Relaxed structures from a DFT study of Pb on Nb's site in LiNbO3 (R3c)

They can include metastable forms and reference structures, such as a clean host or a free molecule. Learned potentials proposed many of the starting structures, and made any amorphous part.

A periodic cell (Li38Nb37O114Pb, charge +3), relaxed in r2SCAN:
190
Lattice="7.7065 10.3818 4.6279 12.8441 -1.4831 -4.6279 -5.1376 11.8649 -4.6279" pbc="T T T"
O 8.6 11.849 -7.798
O 8.44 8.92 -7.672
O 6.062 10.419 -7.683
Li 5.015 8.857 -7.201
Li 10.305 8.842 -7.036
Li 7.691 13.415 -6.925
Nb 2.443 10.402 -6.357
Pb 7.78 10.505 -6.39
Nb 10.367 5.873 -6.287
Nb 10.276 14.803 -6.232
O 12.173 3.005 -5.358
O 6.816 5.684 -5.382
O 12.025 5.718 -5.385
O 9.734 7.476 -5.419
O 1.641 9.008 -5.363
O 11.996 8.985 -5.362
O -0.868 10.183 -5.383
O 4.298 10.261 -5.443
O 1.897 11.917 -5.374
O 12.172 11.912 -5.351
O 4.137 13.485 -5.359
O 9.283 13.453 -5.363
O 11.955 14.644 -5.358
O 6.812 14.686 -5.35
O 9.602 16.356 -5.36
O 11.862 17.914 -5.355
O 9.293 4.631 -5.328
O 4.613 7.571 -5.326
O 9.514 10.201 -5.318
O 6.923 12.036 -5.326
Li 8.115 6.875 -4.841
Li 2.542 7.333 -4.663
Li 0.014 11.826 -4.657
Li 10.284 2.965 -4.631
Li 12.935 7.334 -4.635
Li 10.276 11.891 -4.598
Li 5.145 11.951 -4.636
Li 7.726 16.305 -4.612
Li 12.831 16.312 -4.64
O 7.418 8.471 -4.133
Nb 10.532 8.944 -4.13
Nb 4.827 9.119 -4.009
Nb -2.512 13.362 -3.953
Nb 2.623 13.358 -3.956
Nb 10.242 17.782 -3.951
Nb 10.271 0.012 -3.932
Nb 7.681 4.376 -3.908
Nb 12.838 4.417 -3.913
Nb 0.032 8.885 -3.943
Nb 7.686 13.325 -3.921
Nb 12.853 13.354 -3.92
Nb 15.425 17.75 -3.937
O 6.389 7.823 -3.329
O 8.449 8.824 -3.167
O 8.592 -0.167 -3.069
O 5.831 1.538 -3.053
O 3.578 3.087 -3.056
O 11.149 4.254 -3.055
O 3.256 6.022 -3.082
O 8.352 6.017 -3.079
O 13.501 5.975 -3.054
O -1.646 8.696 -3.085
O 13.737 8.706 -3.054
O 0.685 10.447 -3.071
O 5.808 10.454 -3.084
O 3.554 11.973 -3.06
O 0.894 13.189 -3.067
O -1.847 14.907 -3.065
O 8.389 14.895 -3.062
O 0.997 16.45 -3.064
O 3.458 17.618 -3.06
O 8.583 17.606 -3.061
O 10.916 19.356 -3.091
O 10.956 1.529 -3.038
O 8.701 3.064 -3.036
O 13.846 3.079 -3.036
O 6.014 4.277 -3.03
O 1.011 7.519 -3.037
O 11.223 7.529 -3.036
O 3.342 8.817 -3.024
O 10.972 10.41 -3.019
O 16.099 10.431 -3.038
O -1.593 11.984 -3.026
O 8.709 11.99 -3.036
O 13.852 11.996 -3.045
O 6.019 13.183 -3.017
O 11.181 13.156 -3.044
O 16.316 13.173 -3.028
O 3.255 14.884 -3.045
O 13.522 14.912 -3.046
O 6.113 16.411 -3.025
O 16.414 16.421 -3.031
O 11.28 16.48 -3.016
O 13.764 17.649 -3.021
Li 10.272 5.925 -2.362
Li 7.721 1.479 -2.312
Li 0.014 5.895 -2.325
Li 15.392 5.935 -2.302
Li 12.871 10.378 -2.299
Li 7.654 10.464 -2.26
Li 5.14 14.824 -2.282
Li 10.273 14.837 -2.326
Li 15.422 14.822 -2.3
Li 0.018 14.886 -2.318
Li 7.664 19.232 -2.329
Li 5.001 5.766 -2.207
Li 2.506 10.425 -2.213
Nb 0.085 11.965 -1.69
Nb 0.016 2.943 -1.605
Nb 5.144 2.943 -1.604
Nb 10.293 2.994 -1.604
Nb 2.536 7.359 -1.586
Nb 12.812 7.406 -1.618
Nb 17.994 7.398 -1.611
Nb 15.426 11.841 -1.616
Nb 5.129 11.864 -1.601
Nb 10.255 11.853 -1.622
Nb 2.582 16.317 -1.61
Nb 7.72 16.271 -1.613
Nb 12.859 16.306 -1.622
Nb 5.147 20.747 -1.609
Nb 7.754 7.34 -1.542
O 1.715 2.783 -0.788
O 6.698 6.019 -0.783
O 4.288 7.218 -0.823
O 14.504 7.216 -0.757
O 7.026 8.909 -0.759
O 9.277 10.476 -0.762
O 1.696 11.688 -0.752
O 6.811 11.659 -0.753
O 1.694 20.566 -0.751
O 1.909 0.046 -0.739
O 4.168 1.566 -0.742
O 6.818 2.785 -0.735
O 4.45 4.49 -0.738
O 9.573 4.526 -0.747
O 1.606 6.004 -0.701
O 11.841 6.038 -0.725
O 9.413 7.275 -0.742
O 1.91 8.925 -0.713
O 17.316 8.945 -0.741
O 12.168 8.954 -0.734
O 4.139 10.496 -0.738
O 14.426 10.492 -0.736
O 19.562 10.489 -0.736
O 11.959 11.688 -0.733
O 17.1 11.679 -0.729
O 4.439 13.399 -0.72
O 9.61 13.393 -0.721
O 14.745 13.392 -0.709
O 6.716 14.93 -0.729
O 1.573 14.958 -0.743
O 11.86 14.986 -0.727
O 4.246 16.131 -0.732
O 9.401 16.11 -0.747
O 7.069 17.843 -0.749
O 1.883 17.854 -0.727
O 4.164 19.39 -0.721
Li 15.426 8.869 -0.078
Li 2.575 4.412 0.021
Li 7.697 4.438 0.026
Li 5.139 8.884 -0.014
Li 10.297 8.905 0.022
Li 7.704 13.323 0.008
Li 2.565 13.354 0.021
Li 12.831 13.356 -0.006
Li 5.183 17.785 -0.032
Nb 5.107 5.93 0.717
Nb 10.3 5.901 0.722
Nb 2.577 10.36 0.719
Nb 7.705 10.353 0.7
Nb 12.804 10.428 0.662
Nb 5.138 14.795 0.703
Nb 10.267 14.816 0.707
O 3.45 5.77 1.583
O 5.825 7.466 1.554
O 10.96 7.46 1.574
O 3.563 9.002 1.58
O 8.71 9.006 1.578
O 13.806 9.011 1.582
O 6.031 10.186 1.562
O 11.167 10.203 1.569
O 8.381 11.903 1.564
O 6.136 13.454 1.582
O 8.602 14.649 1.579
O 5.85 16.355 1.562
Li 7.706 7.416 2.307
Li 5.152 11.84 2.313
Li 10.26 11.861 2.301
Li 7.723 10.361 4.501

A periodic cell (Li16Nb15O48Pb, charge +1), relaxed in r2SCAN with forces of up to 0.20 eV/Å left:
80
Lattice="-5.1376 -8.8986 0 -10.2753 0 0 -5.1376 -2.9662 -9.2559" pbc="T T T"
Li -12.798 -7.466 -9.224
Li -10.286 -2.987 -9.249
Nb -15.471 -6.114 -8.748
Nb -12.859 -10.359 -8.551
Nb -17.933 -10.356 -8.489
Nb -10.217 -5.93 -8.536
O -14.308 -4.261 -8.215
O -6.696 -2.911 -7.777
O -14.504 -10.558 -7.652
O -12.152 -8.86 -7.651
O -17.23 -8.835 -7.654
O -9.199 -7.314 -7.695
O -14.381 -7.241 -7.683
O -11.887 -6.157 -7.659
O -9.54 -4.405 -7.654
O -11.783 -2.834 -7.663
O -9.346 -10.382 -7.619
O -6.717 -6.076 -7.649
Li -7.642 -4.469 -6.972
Li -15.352 -8.887 -6.891
Li -10.289 -8.826 -6.898
Li -12.698 -4.437 -6.911
Pb -5.114 -2.928 -6.295
Nb -7.705 -7.451 -6.217
Nb -12.828 -7.391 -6.222
Nb -10.237 -2.98 -6.216
O -13.843 -8.767 -5.367
O -13.543 -5.854 -5.389
O -8.421 -5.897 -5.359
O -6.135 -4.473 -5.367
O -11.205 -4.359 -5.366
O -13.544 -3.15 -5.397
O -16.06 -10.345 -5.323
O -11.082 -10.194 -5.274
O -8.694 -8.765 -5.317
O -16.3 -7.62 -5.345
O -11.178 -7.566 -5.303
O -8.552 -3.136 -5.335
Li -12.914 -10.365 -4.716
Li -15.384 -5.965 -4.654
Li -10.292 -5.947 -4.628
Li -12.819 -1.486 -4.634
Nb -7.667 -4.544 -4.012
Nb -12.855 -4.399 -3.958
Nb -10.374 -8.995 -3.916
Nb -15.407 -8.906 -3.922
O -14.709 -7.368 -3.068
O -11.806 -5.793 -3.08
O -6.806 -9.098 -3.042
O -9.568 -7.388 -3.033
O -6.7 -5.853 -3.03
O -9.332 -4.662 -3.05
O -4.213 -4.659 -3.026
O -6.95 -2.962 -3.023
O -12.136 -2.916 -3.038
O -4.161 -1.399 -3.047
O -9.238 -1.338 -2.993
O -11.981 -9.031 -2.863
Li -12.836 -7.291 -2.43
Li -10.258 -3.005 -2.438
Li -7.688 -7.461 -2.309
Li -5.058 -3.04 -2.282
Nb -10.248 -6.073 -1.726
Nb -7.64 -1.724 -1.699
Nb -5.15 -5.97 -1.622
Nb -2.586 -1.488 -1.626
O -8.675 -3.033 -0.856
O -11.317 -7.344 -0.752
O -6.17 -7.315 -0.767
O -13.727 -6.321 -0.769
O -11.17 -1.715 -0.774
O -8.405 -8.869 -0.732
O -8.622 -6.142 -0.708
O -10.991 -4.46 -0.727
O -5.764 -4.435 -0.712
O -3.558 -2.883 -0.75
O -6.027 -1.696 -0.694
Li -5.393 -8.928 -0.096
Li -2.638 -4.521 -0.051
O -8.664 -0.496 -0.106

A periodic cell (Li38Nb37O114Pb, charge +1), relaxed in r2SCAN:
190
Lattice="7.7065 10.3818 4.6279 12.8441 -1.4831 -4.6279 -5.1376 11.8649 -4.6279" pbc="T T T"
O 8.79 9.085 -8.264
O 6.114 10.461 -7.785
O 8.612 11.838 -7.659
Li 5.167 8.882 -6.959
Li 10.388 8.918 -6.928
Li 7.687 13.413 -6.909
Pb 7.701 10.456 -6.264
Nb 10.279 5.943 -6.242
Nb 2.584 10.371 -6.247
Nb 10.257 14.85 -6.22
O 12.185 3 -5.365
O 9.268 4.582 -5.386
O 6.807 5.742 -5.377
O 11.951 5.742 -5.368
O 4.431 7.457 -5.386
O 9.584 7.485 -5.394
O 6.655 8.877 -5.408
O 1.586 9.021 -5.373
O 11.908 8.996 -5.366
O -0.908 10.193 -5.372
O 4.245 10.23 -5.366
O 9.573 10.187 -5.405
O 1.878 11.925 -5.365
O 12.19 11.92 -5.356
O 4.135 13.488 -5.381
O 11.949 14.642 -5.367
O 6.8 14.735 -5.36
O 9.584 16.388 -5.361
O 11.837 17.907 -5.38
O 6.899 12.13 -5.335
O 9.291 13.487 -5.344
O -3.541 11.364 -4.785
Li 10.268 2.99 -4.651
Li 7.706 7.401 -4.663
Li 2.587 7.422 -4.623
Li 12.841 7.405 -4.618
Li -0.025 11.846 -4.629
Li 5.112 11.893 -4.637
Li 10.295 11.863 -4.639
Li 7.724 16.328 -4.611
Li 12.785 16.283 -4.646
Nb 15.362 17.658 -4.132
Nb 5.19 8.899 -3.958
Nb 2.55 13.301 -3.96
Nb 10.232 0.024 -3.948
Nb 7.69 4.451 -3.93
Nb 12.866 4.458 -3.937
Nb 0.017 8.88 -3.931
Nb 10.251 8.938 -3.946
Nb 7.675 13.318 -3.924
Nb 12.829 13.35 -3.921
Nb -2.538 13.386 -3.874
Nb 10.265 17.821 -3.936
O 8.575 -0.162 -3.057
O 10.954 1.542 -3.059
O 3.576 3.094 -3.077
O 8.697 3.094 -3.073
O 13.862 3.08 -3.066
O 11.175 4.263 -3.077
O 3.261 5.977 -3.053
O 8.389 5.995 -3.063
O 13.531 5.989 -3.052
O 1.001 7.516 -3.062
O 11.287 7.549 -3.074
O -1.655 8.704 -3.059
O 3.479 8.696 -3.073
O 8.594 8.731 -3.06
O 0.695 10.437 -3.065
O 5.833 10.442 -3.057
O -1.525 12.004 -3.052
O 3.569 11.984 -3.061
O 8.691 11.976 -3.055
O 3.267 14.886 -3.07
O 8.37 14.926 -3.065
O 13.534 14.903 -3.081
O 0.99 16.421 -3.058
O 11.289 16.458 -3.078
O 16.415 16.502 -3.073
O 3.445 17.613 -3.086
O 8.603 17.624 -3.058
O 13.81 17.654 -3.071
O 10.962 19.363 -3.061
O 5.8 1.521 -3.037
O 6.028 4.251 -3.027
O 6.124 7.524 -3.037
O 13.744 8.729 -3.037
O 10.971 10.443 -3.028
O 16.088 10.435 -3.04
O 13.832 11.987 -3.042
O 0.909 13.183 -3.048
O 6.026 13.208 -2.982
O 11.166 13.173 -3.042
O 16.297 13.172 -3.042
O -1.847 14.893 -3.035
O 6.105 16.44 -3.045
Li 10.284 5.951 -2.376
Li 7.693 1.502 -2.321
Li 0.004 5.924 -2.317
Li 5.136 5.92 -2.312
Li 15.393 5.933 -2.318
Li 2.591 10.359 -2.334
Li 7.709 10.369 -2.309
Li 12.836 10.387 -2.292
Li 0.008 14.83 -2.285
Li 5.15 14.817 -2.285
Li 10.261 14.842 -2.341
Li 15.413 14.844 -2.304
Li 7.76 19.235 -2.314
Nb 2.601 16.209 -1.689
Nb 5.191 20.53 -1.727
Nb -0.019 2.949 -1.631
Nb 5.107 2.94 -1.613
Nb 10.297 2.949 -1.643
Nb 2.585 7.432 -1.633
Nb 7.693 7.398 -1.625
Nb 12.81 7.428 -1.626
Nb 17.928 7.411 -1.649
Nb 0.018 11.85 -1.604
Nb 5.138 11.866 -1.608
Nb 10.266 11.859 -1.61
Nb 15.376 11.858 -1.605
Nb 7.722 16.284 -1.625
Nb 12.835 16.314 -1.622
O 4.165 19.203 -0.889
O 4.067 1.548 -0.771
O 1.672 2.619 -0.772
O 9.554 4.514 -0.769
O 11.838 6.044 -0.756
O 1.578 6.058 -0.751
O 19.509 10.501 -0.774
O 11.857 14.947 -0.752
O 1.854 17.824 -0.764
O 7.051 17.859 -0.761
O 1.659 20.544 -0.814
O 6.782 2.772 -0.737
O 4.427 4.474 -0.729
O 6.707 6.039 -0.745
O 4.248 7.215 -0.743
O 9.374 7.245 -0.74
O 14.5 7.24 -0.744
O 7.029 8.946 -0.73
O 17.279 8.948 -0.748
O 1.887 8.958 -0.746
O 12.132 8.953 -0.705
O 4.152 10.495 -0.74
O 9.27 10.496 -0.74
O 14.389 10.511 -0.715
O 1.71 11.693 -0.742
O 6.814 11.683 -0.728
O 11.926 11.678 -0.702
O 17.075 11.687 -0.738
O 4.442 13.398 -0.719
O 9.582 13.405 -0.741
O 14.712 13.401 -0.729
O 1.588 14.944 -0.742
O 6.71 14.96 -0.721
O 4.237 16.121 -0.743
O 9.397 16.136 -0.741
Li 10.233 8.892 -0.057
Li 20.278 8.881 -0.093
Li 2.541 4.442 -0.017
Li 7.664 4.433 -0.042
Li 5.134 8.881 -0.022
Li 15.379 8.903 -0.007
Li 2.573 13.34 0.026
Li 7.705 13.345 -0.007
Li 12.831 13.342 0.012
Li 5.192 17.743 0.014
Nb 10.231 5.831 0.617
Nb 5.119 5.919 0.696
Nb 2.558 10.392 0.69
Nb 7.686 10.379 0.692
Nb 12.794 10.366 0.736
Nb 5.124 14.818 0.712
Nb 10.273 14.844 0.685
O 10.989 7.437 1.546
O 3.457 5.754 1.585
O 5.807 7.464 1.55
O 3.555 9.005 1.555
O 8.711 9.044 1.612
O 13.813 9.016 1.586
O 6.019 10.206 1.568
O 8.397 11.906 1.569
O 6.135 13.455 1.573
O 8.612 14.634 1.59
O 5.806 16.368 1.571
O 11.12 10.219 1.676
Li 7.676 7.411 2.189
Li 10.283 11.963 2.189
Li 5.121 11.864 2.31

A periodic cell (Li16Nb15O48Pb, charge +3), relaxed in HSE06 with forces of up to 0.18 eV/Å left:
80
Lattice="-5.1376 -8.8986 0 -10.2753 0 0 -5.1376 -2.9662 -9.2559" pbc="T T T"
Li -12.763 -7.464 -9.177
Li -10.267 -3.004 -9.229
O -13.808 -4.593 -8.852
Nb -15.663 -6.228 -8.749
Nb -17.922 -10.368 -8.469
Nb -12.866 -10.372 -8.533
Nb -10.239 -5.93 -8.524
O -9.332 -10.612 -7.666
O -12.239 -8.864 -7.652
O -9.228 -7.281 -7.677
O -14.449 -7.104 -7.667
O -6.678 -2.852 -7.725
O -11.798 -2.819 -7.658
O -14.468 -10.619 -7.633
O -17.314 -8.882 -7.61
O -11.86 -6.191 -7.646
O -6.813 -6.128 -7.583
O -9.608 -4.431 -7.645
Li -10.306 -8.857 -7.1
Li -7.685 -4.409 -6.956
Li -15.359 -8.92 -6.881
Li -12.607 -4.458 -6.821
Nb -12.829 -7.369 -6.204
Nb -7.708 -7.403 -6.22
Nb -10.241 -2.987 -6.207
Pb -5.187 -2.887 -6.146
O -13.895 -8.687 -5.384
O -13.484 -5.865 -5.351
O -13.599 -3.209 -5.355
O -15.998 -10.366 -5.315
O -8.723 -8.788 -5.343
O -16.404 -7.66 -5.312
O -11.224 -7.565 -5.302
O -8.423 -5.957 -5.265
O -6.199 -4.46 -5.317
O -11.229 -4.296 -5.335
O -8.604 -3.212 -5.323
O -11.127 -10.156 -5.201
Li -13.004 -10.353 -4.923
Li -15.386 -5.961 -4.659
Li -10.37 -5.924 -4.656
Li -12.746 -1.54 -4.648
Nb -10.171 -8.951 -4.04
Nb -7.714 -4.588 -3.964
Nb -15.39 -8.914 -3.904
Nb -12.858 -4.41 -3.915
O -11.773 -5.735 -3.053
O -9.186 -1.326 -3.054
O -6.735 -9.163 -3.002
O -14.767 -7.395 -3.039
O -9.592 -7.38 -3.016
O -6.709 -5.808 -2.993
O -4.168 -4.709 -2.99
O -6.98 -2.97 -2.997
O -12.195 -2.918 -3.004
O -4.152 -1.32 -3.025
O -11.899 -8.961 -2.91
O -9.289 -4.627 -2.936
Li -10.272 -2.947 -2.648
Li -12.859 -7.22 -2.461
Li -7.645 -7.485 -2.297
Li -5.007 -3.077 -2.25
Nb -7.41 -1.495 -1.96
Nb -10.244 -6.132 -1.712
Nb -5.163 -5.982 -1.605
Nb -2.561 -1.489 -1.582
O -8.343 -8.882 -0.722
O -11.327 -7.309 -0.731
O -6.205 -7.257 -0.736
O -13.79 -6.373 -0.726
O -8.695 -6.15 -0.665
O -11.046 -4.524 -0.68
O -5.702 -4.458 -0.697
O -3.558 -2.823 -0.729
O -6.04 -1.728 -0.728
O -11.194 -1.729 -0.635
O -8.637 -2.699 -0.547
O -8.566 -0.461 -0.419
Li -5.329 -8.82 -0.061
Li -2.793 -4.586 -0.135

A periodic cell (Li16Nb15O48Pb, charge +2, net moment 1 μB), relaxed in HSE06 with forces of up to 0.16 eV/Å left:
80
Lattice="-5.1376 -8.8986 0 -10.2753 0 0 -5.1376 -2.9662 -9.2559" pbc="T T T"
Li -12.809 -7.35 -9.236
Li -7.711 -7.394 -9.227
Nb -17.596 -10.312 -8.755
Nb -12.899 -10.315 -8.551
Nb -10.26 -5.978 -8.541
Nb -15.441 -5.932 -8.529
O -6.864 -2.912 -7.803
O -17.271 -8.857 -7.673
O -11.923 -6.182 -7.684
O -6.8 -6.153 -7.67
O -9.676 -4.442 -7.652
O -11.74 -2.809 -7.739
O -14.487 -10.567 -7.647
O -12.227 -8.866 -7.613
O -9.269 -7.281 -7.648
O -14.424 -7.211 -7.635
O -14.808 -4.369 -7.648
O -9.019 -10.586 -7.364
Li -12.783 -4.473 -7.175
Li -7.878 -4.58 -6.992
Li -15.383 -8.863 -6.871
Li -10.373 -8.777 -6.777
O -13.735 -2.241 -6.254
Nb -12.862 -7.355 -6.216
Nb -7.719 -7.417 -6.196
Pb -5.547 -3.067 -6.228
Nb -10.275 -2.965 -6.213
O -13.484 -5.764 -5.365
O -8.628 -3.223 -5.371
O -16 -10.33 -5.331
O -11.068 -10.2 -5.332
O -13.864 -8.652 -5.322
O -8.737 -8.707 -5.324
O -16.368 -7.649 -5.31
O -11.25 -7.573 -5.314
O -8.41 -5.938 -5.327
O -11.396 -4.208 -5.342
O -6.217 -4.641 -5.211
Li -10.232 -5.975 -4.704
Li -12.901 -10.335 -4.584
Li -7.591 -10.2 -4.558
Li -15.349 -6.021 -4.58
Nb -15.403 -8.894 -3.902
Nb -10.297 -8.917 -3.885
Nb -7.658 -4.505 -3.873
Nb -12.769 -4.595 -3.816
O -9.431 -4.666 -3.063
O -4.199 -4.661 -3.066
O -12.269 -2.94 -3.115
O -4.151 -1.353 -3.066
O -11.92 -9.111 -2.97
O -6.77 -9.139 -3.042
O -14.783 -7.351 -3.019
O -9.632 -7.378 -3.04
O -7.096 -2.969 -3.022
O -9.253 -1.289 -3.013
O -11.866 -5.874 -2.926
O -6.772 -5.8 -2.889
Li -12.893 -7.501 -2.394
Li -7.711 -7.503 -2.355
Li -10.296 -2.89 -2.35
Li -5.141 -3.007 -2.291
Nb -10.127 -5.836 -1.675
Nb -5.125 -5.976 -1.551
Nb -7.704 -1.475 -1.561
Nb -2.599 -1.5 -1.613
O -8.337 -8.853 -0.779
O -11.093 -7.313 -0.759
O -11.224 -1.766 -0.769
O -13.734 -6.203 -0.661
O -8.564 -6.112 -0.716
O -10.895 -4.462 -0.697
O -5.742 -4.435 -0.71
O -8.727 -2.776 -0.69
O -3.582 -2.808 -0.71
O -6.072 -1.741 -0.713
O -13.454 -8.852 -0.645
O -6.066 -7.268 -0.635
Li -10.314 -0.104 -0.139
Li -5.041 -0.132 -0.014

A periodic cell (Li16Nb15O48Pb, charge +1), relaxed in HSE06 with forces of up to 0.20 eV/Å left:
80
Lattice="-5.1376 -8.8986 0 -10.2753 0 0 -5.1376 -2.9662 -9.2559" pbc="T T T"
Nb -17.939 -10.357 -8.552
Nb -12.86 -10.363 -8.557
Nb -10.239 -5.932 -8.57
Nb -15.384 -5.925 -8.528
O -14.517 -10.615 -7.695
O -9.337 -10.552 -7.685
O -17.317 -8.855 -7.659
O -12.244 -8.873 -7.653
O -9.245 -7.241 -7.704
O -11.897 -6.191 -7.689
O -6.751 -6.143 -7.68
O -6.807 -2.872 -7.744
O -11.871 -2.803 -7.66
O -14.411 -7.258 -7.621
O -14.67 -4.448 -7.609
O -9.677 -4.425 -7.631
Li -10.281 -8.885 -7.07
Li -12.717 -4.516 -7.113
Li -15.425 -8.919 -6.958
Li -7.735 -4.479 -6.921
Nb -12.914 -7.332 -6.253
Pb -5.215 -2.911 -6.271
Nb -7.703 -7.386 -6.238
Nb -10.278 -2.931 -6.247
O -16.002 -10.277 -5.39
O -11.131 -10.111 -5.42
O -8.743 -8.693 -5.404
O -8.387 -5.895 -5.371
O -13.493 -5.794 -5.379
O -11.45 -4.153 -5.351
O -13.837 -8.655 -5.313
O -16.377 -7.625 -5.307
O -11.223 -7.489 -5.302
O -6.22 -4.419 -5.296
O -8.699 -3.194 -5.326
Li -17.823 -10.063 -4.743
Li -10.242 -5.824 -4.653
Li -5.144 -5.915 -4.611
O -3.664 -2.571 -4.605
Li -7.758 -1.497 -4.632
Nb -10.419 -8.805 -4.119
Nb -15.376 -8.896 -3.909
Nb -7.653 -4.489 -3.911
Nb -12.782 -4.458 -3.808
O -4.139 -1.736 -3.517
O -6.793 -9.201 -3.083
O -9.371 -4.75 -3.073
O -11.867 -9.141 -2.996
O -9.634 -7.485 -3.011
O -14.779 -7.394 -3.004
O -11.852 -5.813 -3.007
O -6.718 -5.806 -2.982
O -4.19 -4.718 -3.022
O -7.1 -2.958 -3.017
O -9.25 -1.314 -3.04
O -12.077 -3.04 -2.851
Li -7.724 -7.488 -2.356
Li -12.832 -7.445 -2.255
Li -10.152 -3.054 -2.333
Li -5.168 -3.073 -2.313
Nb -10.228 -5.952 -1.619
Nb -5.139 -5.955 -1.58
Nb -7.691 -1.483 -1.591
Nb -2.449 -1.515 -1.583
O -8.361 -8.903 -0.827
O -3.574 -2.777 -0.756
O -13.465 -8.866 -0.726
O -6.135 -7.266 -0.7
O -11.278 -7.246 -0.722
O -13.77 -6.157 -0.705
O -8.608 -6.172 -0.726
O -10.838 -4.436 -0.697
O -5.763 -4.416 -0.733
O -8.705 -2.797 -0.706
O -6.049 -1.703 -0.73
O -11.168 -1.653 -0.647
Li -10.259 -8.898 -0.074
Li -15.374 -8.845 -0.007
Li -12.81 -4.458 -0.032
Li -7.662 -4.45 -0.04

A periodic cell (Li16Nb15O48Pb, net moment 1 μB), relaxed in HSE06 with forces of up to 0.15 eV/Å left:
80
Lattice="-5.1376 -8.8986 0 -10.2753 0 0 -5.1376 -2.9662 -9.2559" pbc="T T T"
Nb -17.951 -10.36 -8.559
Nb -12.871 -10.382 -8.556
Nb -15.415 -5.992 -8.558
Nb -10.274 -5.91 -8.549
O -14.636 -4.488 -7.773
O -14.497 -10.596 -7.668
O -9.358 -10.49 -7.702
O -17.337 -8.849 -7.66
O -14.394 -7.29 -7.668
O -9.237 -7.22 -7.683
O -11.891 -6.193 -7.654
O -9.651 -4.404 -7.661
O -6.769 -2.867 -7.741
O -11.848 -2.781 -7.67
O -12.182 -8.914 -7.638
O -6.743 -6.146 -7.637
Li -10.234 -8.797 -7.046
Li -15.43 -8.919 -6.933
Li -12.759 -4.473 -6.935
Li -7.721 -4.481 -6.907
Pb -5.097 -3.05 -6.373
Nb -12.864 -7.439 -6.227
Nb -7.741 -7.419 -6.208
Nb -10.28 -2.966 -6.217
O -8.755 -8.753 -5.37
O -11.249 -4.3 -5.361
O -16.054 -10.342 -5.341
O -13.878 -8.734 -5.346
O -11.21 -7.724 -5.349
O -16.374 -7.64 -5.329
O -13.46 -5.932 -5.342
O -8.386 -5.923 -5.337
O -6.222 -4.422 -5.306
O -13.617 -3.18 -5.297
O -8.656 -3.173 -5.333
O -11.15 -10.303 -5.214
Li -7.72 -10.381 -4.657
Li -10.277 -5.877 -4.605
Li -5.157 -5.947 -4.613
Li -7.877 -1.476 -4.562
Nb -15.438 -8.88 -3.912
Nb -12.857 -4.398 -3.921
Nb -7.649 -4.426 -3.922
Nb -10.267 -8.823 -3.847
O -11.802 -5.749 -3.055
O -7.05 -2.88 -3.054
O -4.171 -1.319 -3.065
O -6.791 -9.116 -3.032
O -11.885 -9.045 -2.957
O -14.798 -7.37 -3.033
O -9.585 -7.336 -3.006
O -6.718 -5.751 -2.988
O -9.327 -4.654 -3.025
O -4.197 -4.673 -3.028
O -12.187 -2.926 -2.991
O -9.264 -1.288 -3.043
Li -12.843 -7.36 -2.317
Li -7.684 -7.392 -2.284
Li -10.245 -2.959 -2.349
Li -5.133 -2.963 -2.302
Nb -10.272 -5.887 -1.634
Nb -5.146 -5.928 -1.594
Nb -7.712 -1.466 -1.589
Nb -2.562 -1.476 -1.595
O -8.368 -8.849 -0.751
O -8.704 -2.81 -0.762
O -13.486 -8.85 -0.72
O -11.283 -7.201 -0.725
O -6.15 -7.243 -0.734
O -13.777 -6.135 -0.729
O -8.653 -6.135 -0.702
O -10.918 -4.38 -0.723
O -5.771 -4.399 -0.721
O -3.585 -2.784 -0.73
O -11.223 -1.688 -0.71
O -6.082 -1.694 -0.695
Li -15.416 -8.887 -0.094
Li -10.287 -8.879 -0.005
Li -7.688 -4.446 -0.033
Li -2.591 -4.442 -0.008

A periodic cell (Li16Nb15O48Pb, charge -1), relaxed in HSE06 with forces of up to 0.11 eV/Å left:
80
Lattice="-5.1376 -8.8986 0 -10.2753 0 0 -5.1376 -2.9662 -9.2559" pbc="T T T"
Nb -17.952 -10.366 -8.557
Nb -12.871 -10.36 -8.559
Nb -15.415 -5.966 -8.558
Nb -10.273 -5.93 -8.534
O -14.497 -10.586 -7.675
O -9.341 -10.511 -7.728
O -12.219 -8.857 -7.672
O -17.328 -8.85 -7.673
O -14.416 -7.264 -7.668
O -9.281 -7.249 -7.661
O -6.774 -6.156 -7.678
O -11.914 -6.143 -7.665
O -14.709 -4.451 -7.733
O -9.633 -4.413 -7.661
O -11.835 -2.785 -7.673
O -6.775 -2.83 -7.73
Li -15.413 -8.903 -6.949
Li -10.303 -8.9 -6.926
Li -7.686 -4.482 -6.934
Li -12.822 -4.437 -6.928
Pb -5.136 -2.968 -6.261
Nb -12.841 -7.398 -6.216
Nb -7.725 -7.418 -6.216
Nb -10.264 -2.977 -6.215
O -13.499 -5.892 -5.353
O -16.035 -10.343 -5.346
O -11.012 -10.173 -5.317
O -13.853 -8.716 -5.345
O -8.699 -8.742 -5.349
O -16.358 -7.637 -5.337
O -11.223 -7.573 -5.336
O -8.385 -5.928 -5.347
O -6.239 -4.455 -5.321
O -11.224 -4.297 -5.345
O -13.574 -3.17 -5.316
O -8.634 -3.156 -5.34
Li -17.963 -10.379 -4.636
Li -12.853 -10.36 -4.64
Li -10.275 -5.932 -4.606
Li -5.154 -5.949 -4.635
Nb -15.412 -8.896 -3.919
Nb -10.305 -8.942 -3.923
Nb -12.869 -4.399 -3.925
Nb -7.652 -4.448 -3.924
O -9.645 -7.378 -3.051
O -11.838 -5.751 -3.052
O -9.338 -4.672 -3.058
O -11.921 -9.089 -2.987
O -6.774 -9.123 -3.04
O -14.783 -7.375 -3.036
O -6.721 -5.777 -2.987
O -4.217 -4.653 -3.037
O -12.185 -2.935 -2.985
O -7.055 -2.926 -3.028
O -9.271 -1.306 -3.034
O -4.145 -1.329 -3.034
Li -12.837 -7.388 -2.328
Li -7.732 -7.422 -2.331
Li -10.255 -2.988 -2.332
Li -5.136 -2.968 -2.301
Nb -10.277 -5.934 -1.669
Nb -5.145 -5.935 -1.596
Nb -7.709 -1.474 -1.595
Nb -2.566 -1.481 -1.595
O -13.485 -8.863 -0.717
O -8.361 -8.856 -0.746
O -11.286 -7.232 -0.746
O -6.134 -7.247 -0.722
O -8.648 -6.157 -0.741
O -13.77 -6.132 -0.742
O -10.892 -4.409 -0.745
O -5.771 -4.409 -0.715
O -8.705 -2.808 -0.745
O -3.577 -2.793 -0.715
O -11.216 -1.688 -0.715
O -6.076 -1.696 -0.706
Li -15.412 -8.897 -0.008
Li -10.283 -8.883 -0.019
Li -7.712 -4.458 -0.023
Li -12.829 -4.449 -0.023
